First-principles data

Crystal & Symmetry & Case & experiment & Functional & Remark & Result \\
\hline
lithium rubidium sulfate & F-43m, #216 & - & - & r2SCAN & - & E_form -2.09 eV per atom \\
Pt5YTe & P4/mmm, #123 & - & - & r2SCAN & - & E_form -0.65 eV per atom \\
In2AgLiS4 & I-4, #82 & - & - & AM05 & - & average volume per atom 23.8 Å3/atom \\
Sn2InNi3 & P6/mmm, #191 & -1.5% biaxial strain in the (0001) plane & - & r2SCAN & - & lowest ω_opt(Γ) (< 0 if imaginary) 84.01 1/cm \\
AuSb & I4/mmm, #139 & - & - & HSE06 & - & average DOS within approximately ±0.2 eV of the Fermi level 0.375 states/eV per atom; ⟨vF⟩ 11.24 10⁵ m/s \\
ZnMo2Ti3 & Cmmm, #65 & - & - & SG4 & doubtful: it includes the strain energy of another functional's geometry & E_form -0.15 eV per atom \\
ZrTi3 & Cmmm, #65 & - & - & PBEsol & - & average volume per atom 18.1 Å3/atom \\
Hg3SeTe2 & I-4m2, #119 & - & - & BEEF-vdW & - & lowest ω_opt(Γ) (< 0 if imaginary) 11.14 1/cm \\
Al3Cu2Ag & P-3m1, #164 & - & - & rev-vdW-DF2 & - & average DOS within approximately ±0.2 eV of the Fermi level 0.351 states/eV per atom \\
rock-salt barium oxide & - & at 0.5 GPa & BaO (Fm-3m) at ambient pressure: thermal conductivity = 3 W/(m K) (300 K, experimental value quoted from Landolt-Börnstein) & r2SCAN & - & average lattice thermal conductivity at room temperature 3.989 W/(m·K); κl,avg (300 K, no isotope scattering) 3.996 W/(m·K) \\
TiNi & P21/m, #11 & -1% uniaxial strain along [100] & unstrained TiNi (P21/m): volume = 13.69 Å³/atom (diffraction) & r2SCAN & - & average volume per atom 13.5 Å3/atom \\
NbSb & P213, #198 & - & - & optPBE-vdW & - & average DOS within approximately ±0.2 eV of the Fermi level 0.853 states/eV per atom \\
Ga7InSe6S2 & P3m1, #156 & - & - & r2SCAN+D3(BJ)-ATM & - & average volume per atom 24.5 Å3/atom \\
CdSnAsBi & I212121, #24 & - & - & PBEsol & - & computed bandgap energy 0.00 eV \\
SnHfS4 & P-3m1, #164 & +1% biaxial strain in the (0001) plane & - & HSE06+D3(BJ) & - & computed bandgap energy 1.89 eV \\
LuInB2O6 & R-3 & - & - & r2SCAN & - & crystal density 6.217 g/cc; average distance from each atom to its closest neighbor 1.542 angstrom; unit-cell edge length a 4.876 angstrom; c-axis length 15.86 angstrom; avg. NN distance at the In site (6 neighbors) 2.174 angstrom \\
CuAgZr2 & P4mm, #99 & - & - & PBEsol & - & bulk modulus B 124 GPa \\
Li5InO4 & C2/m & - & - & GAM & - & computed bandgap energy 1.99 eV \\
beta-AlPt & - & - & AlPt (P213): formation enthalpy = -47.95 kcal/mol (298 K) & optB88-vdW & - & E_form -0.91 eV per atom \\
La2YInN & P4/mmm & - & - & PET-OMAD-S (machine-learned potential) & - & G_VRH 32.95 GPa; Young's modulus E in the Hill approximation 85.76 GPa; maximum zone-centre vibrational frequency of the computational cell 281.4 1/cm; Poisson's ratio νH in the Hill approximation 0.301; longitudinal sound velocity vl (polycrystalline) 4.191 km/s; vt (polycrystal) 2.235 km/s \\
CsOsF6 & R-3m & +3.6% shear strain between [1-100] and [11-20] & - & MACE-MPA-0 (machine-learned potential) & - & lowest ω_opt(Γ) (< 0 if imaginary) 29.36 1/cm \\
MnFePt2 & I-4m2 & - & - & HSE06 & without LO-TO splitting & ω_max(Γ) 227 1/cm \\
MgIr3 & Imm2 & -0.75% biaxial strain in the (001) plane & - & LDA & - & average DOS within approximately ±0.2 eV of the Fermi level 0.449 states/eV per atom; ⟨vF⟩ 5.793 10⁵ m/s; elastic strain energy 2.688 meV/atom; mean in-plane stress σ∥ (positive = tensile) -4.216 GPa \\
Heusler Co2MnSi & Fm-3m, #225 & +0.5% biaxial strain in the (001) plane & unstrained Co2MnSi (Fm-3m): volume = 11.09 Å³/atom (diffraction) & HSE06 & - & average volume per atom 11.0 Å3/atom \\
BiOsBa2O6 & R-3, #148 & +0.75% uniaxial strain along [1-100] & - & HSE06 & not the ground state & magnetic moment 0.30 μB/atom \\
KAlPH & P63mc & - & - & PBEsol & - & lowest ω_opt(Γ) (< 0 if imaginary) 80.26 1/cm; ⟨ε∞⟩ 5.497; n_avg (long-wavelength limit, mean over directions) 2.345; ne − no -0.417 \\
HfGeN2O & I4mm & - & - & HSE12 & - & computed bandgap energy 1.40 eV \\
B2PAs & I-42d, #122 & - & - & GW (G0W0 from HSE06) & - & computed minimum direct band gap 2.245 eV \\
Sc3YO8 & Cm, #8 & +1.6% biaxial strain in the (010) plane & - & PBEsol & without LO-TO splitting & ω_max(Γ) 921 1/cm \\
LaAlSe2 & P21 & - & - & PET-MAD-S 1.6 (machine-learned potential) & - & bulk modulus B 56 GPa \\
CrAu2O2 & P-3m1, #164 & - & - & r2SCAN & - & unit-cell edge length a 2.926 angstrom; c-axis length 8.818 angstrom; crystal density 12.14 g/cc; average distance from each atom to its closest neighbor 2.082 angstrom; minimum first-shell coordination distance d_min of O 1.959 angstrom; first-shell O bond distance (max.) 1.959 angstrom \\
Ga2SeS & P3m1 & - & - & LDA & - & computed bandgap energy 1.09 eV \\